Crystal	Space group	measured	Functional	Remark	Result
tetragonal KMgAs (potassium magnesium arsenide)	P4/nmm, No. 129	-	GGA-PBEsol	-	lowest optical phonon at the zone centre (negative if imaginary) 99.39 cm⁻¹; mean lattice thermal conductivity at 300 K 3.816 W/(m K); lattice thermal conductivity across the c axis at 300 K 4.933 W/(m K); lattice thermal conductivity along the c axis at 300 K 1.583 W/(m K); mean lattice thermal conductivity at 300 K with a single isotope of each element 3.887 W/(m K)
LuCdGe	P63mc	-	MACE-MPA-0 (machine-learned potential)	doubtful: it relaxed to a cell whose proportions differ from the given one's by over 8%	energy of formation -0.36 eV per atom
antifluorite Na2O	-	-	HSE06@PBE	-	calculated band gap 3.51 eV
moissanite-6H (SiC)	-	band gap 3.05 eV (6H)	GFN1-xTB (tight binding)	-	calculated band gap 2.27 eV
cubic Mo	Im-3m, No. 229	-	GGA-PBE	-	density of states within about 0.4 eV of the Fermi level 0.662 states/eV per atom
cubic ScN	-	bulk modulus 221 GPa (powder, synchrotron XRD in a diamond anvil cell to 53.9 GPa)	GGA-PBEsol	-	bulk modulus 214 GPa
tetragonal ScGaAl2N4 (scandium gallium aluminum nitride)	P4mm, No. 99	-	GGA-PBEsol	-	hole mass (harmonic mean over directions) 0.296 m_e; shear modulus (Hill average) 171.0 GPa; Young's modulus (Hill average) 411.1 GPa; elastic constant C11 486.4 GPa; elastic constant C12 44.87 GPa
tetragonal Ni-Cu-Al compound NiCuAl	I4mm, No. 107	-	PET-OMat-S (machine-learned potential)	-	lowest optical phonon at the zone centre (negative if imaginary) 194.4 cm⁻¹